Li2ZnSi (P63/mmc): calculated and measured properties

### Lattice constant c
| source | value | notes |
|---|---|---|
| DFT-r2SCAN | 8.229 Å | calculated |
| expt. | 8.224 Å | X-ray diffraction |

### Lattice constant a
| source | value | notes |
|---|---|---|
| DFT-r2SCAN | 4.186 Å | calculated |
| expt. | 4.246 Å | X-ray diffraction |

### Resistivity at 300 K
| source | value | notes |
|---|---|---|
| DFT-PBEsol | 16.65 μΩ cm | calculated |
| DFT-r2SCAN | 21.63 μΩ cm | calculated |
| expt. | 118 μΩ cm | 300 K |